{"compound": "sphalerite-type cadmium(II) selenide", "method": "DFT-PBEsol", "bulk elastic modulus [GPa]": 52, "experiment": "CdSe (P63mc): bulk modulus = 53.4 GPa"}
{"compound": "AsBi2Ga2In", "space_group": "Cm, monoclinic", "method": "PET-OMAD-S (machine-learned potential)", "bulk elastic modulus [GPa]": 43}